Zr9Fe2Sb4 [P4/mbm] | PBE | magnetic moment per atom 0.0 Bohr magnetons per atom
Mn2Fe3 [Fmmm], uniaxial strain ε = +1.2% along [010] | PBEsol | magnetic moment per atom 1.6 Bohr magnetons per atom
NaCrSe2 [R-3m] | mBJ | magnetic moment per atom 0.8 Bohr magnetons per atom; vs expt.: saturation moment per atom = 0.75 μB (single crystal, in a saturating field, 2 K, SQUID magnetometry)
sodium nickel dioxide (NaNiO2) [Cmcm], FM state | LDA | magnetic moment per atom 0.2 Bohr magnetons per atom
FeNi5O8 [R-3m] | PBE+U | magnetic moment per atom 0.3 Bohr magnetons per atom
Cs6Co2O5 [P42/mnm] | PBE+U | magnetic moment per atom 0.0 Bohr magnetons per atom
SrCa3CrO6 [C2/c] | PBE+U | magnetic moment per atom 0.2 Bohr magnetons per atom
NaLiFe2F6 [Amm2], FM state | PBEsol | magnetic moment per atom 0.8 Bohr magnetons per atom
Mn6CdO8 [Fm-3m] | PBE+U | magnetic moment per atom 1.7 Bohr magnetons per atom
CrTiCN [Pmmm], shear strain of +1.5% between the [010] and [001] directions | PBE | magnetic moment per atom 0.0 Bohr magnetons per atom
Ni [Fm-3m] | PBEsol | magnetic moment per atom 0.6 Bohr magnetons per atom; vs expt.: saturation moment per atom = 0.62 μB (experimental value quoted from the CRC Handbook)
Ce2Pt2CdPb [Cm], +3% (001) biaxial strain | PBE | magnetic moment per atom 0.2 Bohr magnetons per atom
LuZn4FeO7 [P63/mmc] | r²SCAN | magnetic moment per atom 0.4 Bohr magnetons per atom
YTiFe11C [Imm2] | PBE | magnetic moment per atom 1.5 Bohr magnetons per atom
ReMoSSe3 [P3m1] | r²SCAN | magnetic moment per atom 0.2 Bohr magnetons per atom
Pd3Ru3GeSi2 [P-6] | AM05 | magnetic moment per atom 0.0 Bohr magnetons per atom